Simulation summary

rhombohedral CaLaNO (space group R3m) by PET-OMat-S (machine-learned potential) => C44 48.58 GPa, Poisson's ratio νH in the Hill approximation 0.266, polycrystalline longitudinal sound velocity 5.784 km/s, S-wave velocity of the polycrystalline material 3.264 km/s, elastic Debye temperature θD 422.2 K
hexagonal CoGeV (space group P63/mmc) by AM05 => cell volume per atom 12.1 Å^3/atom
monoclinic O8P2SnSr (space group C2/m) by r²SCAN+D3(BJ)-ATM => cell volume per atom 13.2 Å^3/atom [experimental value: O8P2SnSr (C2/c): volume = 13.23 Å³/atom (293 K, diffraction)]
In3PSb2 (space group P3m1) by HSE06 hybrid DFT => cell volume per atom 31.8 Å^3/atom
tetragonal B2NbTi2 (space group P4/mbm) by BEEF-vdW => E_f -0.56 eV/atom
MnIn (space group P6/mmm) by r2SCAN meta-GGA => cell volume per atom 21.3 Å^3/atom
ZnAu2SiS4 (space group Pmn21) by r2SCAN meta-GGA => E_f -0.45 eV/atom
rhombohedral Cl6Na2PbSn (space group R3) by DFT (PBEsol) (remark: without LO-TO splitting) => maximum zone-center phonon frequency (no LO-TO splitting) 226 cm^-1
monoclinic H2O4S (space group C2/c), at 3 GPa by HSE06+D3(BJ) (remark: without LO-TO splitting) => maximum zone-center phonon frequency (no LO-TO splitting) 3103 cm^-1
cubic CuPPd (space group F-43m) by HSE06 hybrid DFT => bulk elastic modulus 143 GPa
tetragonal ordered HgGe0.5Si0.5Bi2 (space group I-4) by r2SCAN meta-GGA => a-axis lattice constant 6.617 Å, lattice constant c 12.62 Å, crystallographic density Dx 8.044 g cm⁻³, mean nearest-neighbour distance 2.767 Å
monoclinic ordered Rb0.25K0.5Na0.25I (space group P2/m) by rev-vdW-DF2 => calculated Eg^dir 3.449 eV
tetragonal CoNiPt2 (space group P4/mmm) by r2SCAN meta-GGA (remark: doubtful: the cell and its end members may not have kept one structure) => ΔE_mix vs. Pm-3m Ni3Co and Pm-3m Pt3Co -59.30 meV atom⁻¹
orthorhombic IrRhRuTa (space group Pmmm), on the lattice of TaRuIrCo by LAK => electronic DOS in a window of about ±0.2 eV centered on the Fermi energy 0.648 states/eV per atom, average Fermi velocity 5.144 10⁵ m/s
monoclinic Br2Ca4STe (space group P2/m) by r²SCAN+D3(BJ)-ATM+SOC => calculated band gap 0.00 eV
tetragonal Pt2SiTi3 (space group P4/mmm) by optB88-vdW (remark: without LO-TO splitting) => maximum zone-center phonon frequency (no LO-TO splitting) 344 cm^-1
monoclinic ordered PtBr2.5Cl0.5I (space group Cm) by rVV10 => Hill shear modulus 12.76 GPa, E_Hill 33.33 GPa, max. Γ phonon freq. (computed cell) 240.9 cm^-1, ΔE_mix vs. C2/m PtCl3I and C2/m PtBr3I 5.98 meV atom⁻¹, Poisson's ratio νH in the Hill approximation 0.305
orthorhombic AgW5 (space group Cmmm) by DFT (PBEsol) => electronic DOS in a window of about ±0.4 eV centered on the Fermi energy 0.875 states/eV per atom
Ba2PdAuP2 (space group P-6m2), at 2 GPa by DFT (PBEsol) => a-axis lattice constant 4.225 Å, lattice constant c 9.138 Å, crystallographic density Dx 7.524 g cm⁻³, mean nearest-neighbour distance 2.722 Å, shortest center-to-vertex distance in the Ba coordination polyhedron 3.287 Å, longest Ba bond length in the first coordination shell 3.398 Å
tetragonal NiPd3Pt4Si4 (space group I-42m) by mBEEF => electronic DOS in a window of about ±0.4 eV centered on the Fermi energy 0.177 states/eV per atom
rhombohedral LaO3Sc (space group R-3) by SG4 => average electronic part of the relative permittivity 4.797, static refractive index n(0) averaged over directions 2.190, birefringence (ne − no) -0.053 [experimental value: LaO3Sc (Pnma): refractive index = 2.15 (film, ellipsometry at 400 nm)]
tetragonal ordered HgSn0.5Si0.5P2 (space group I-4) by DFT (PBEsol) => CBM effective mass 0.04 m₀
tetragonal Au2S4W (space group I-42m) by DFT-LDA (remark: without LO-TO splitting) => maximum zone-center phonon frequency (no LO-TO splitting) 436 cm^-1
Hg3Mg3S5Te (space group P3m1) by r²SCAN+SOC => E_f -0.92 eV/atom
monoclinic Ag4Ga4ScZr3 (space group C2/m) by r2SCAN meta-GGA => E_f -0.37 eV/atom
rhombohedral B2GaO6Sr (space group R-3), +1% biaxial strain in the (0001) plane, other dimensions held by HSE06 hybrid DFT => calculated band gap 0.00 eV
Sn2Ge7Si (space group Cm) by r²SCAN+SOC => E_f 0.04 eV/atom
monoclinic ClHfS2Tl (space group P21/m), -3% uniaxial strain along [010] by DFT (PBEsol) => lowest ω_opt(Γ) (< 0 if imaginary) 26.71 cm^-1
Ta2TiWSi4 (space group Pmm2) by r2SCAN meta-GGA (remark: doubtful) => lattice constant c 5.059 Å
Ca2SiSe4 (space group Ama2) by PET-OMat-S (machine-learned potential) => max. Γ phonon freq. (computed cell) 417.7 cm^-1
cubic AlO6Pb2Ta (space group Fm-3m) by WC => cell volume per atom 12.0 Å^3/atom
In3Ga2As2P3 (space group R3m) by HSE06 hybrid DFT => CBM effective mass 0.08 m₀